r2SCAN meta-GGA gives UCo2Sn (Fm-3m) a highest magnetic moment on any atom of 2.09 Bohr magnetons, a net magnetization of 0.08 T, an unsigned degree of spin polarisation at E_F of 80 % and an energy of the lowest non-ferromagnetic order relative to the ferromagnetic state of -79.7 meV per magnetic atom. r2SCAN+U gives CrMnF7 (Imma, No. 74) a highest magnetic moment on any atom of 2.40 Bohr magnetons, a net magnetization of 0.00 T and an energy of the lowest non-ferromagnetic order relative to the ferromagnetic state of -3.4 meV per magnetic atom. r2SCAN+U+rVV10 gives MnBi2Cs4Cl12 (R-3m, No. 166) (remark: the magnetic order is undecided) a highest magnetic moment on any atom of 4.45 Bohr magnetons, a net magnetization of 0.00 T and an energy of the lowest non-ferromagnetic order relative to the ferromagnetic state of 0.0 meV per magnetic atom. r2SCAN+rVV10 predicts that nickel iodide (Fd-3m, No. 227) has a highest magnetic moment on any atom of 1.40 Bohr magnetons, a net magnetization of 0.00 T and an energy of the lowest non-ferromagnetic order relative to the ferromagnetic state of -9 meV per magnetic atom. In the lab, NiI2 (R-3m) shows an ordered moment of 1.6 μB (for Ni, at 4.2 K).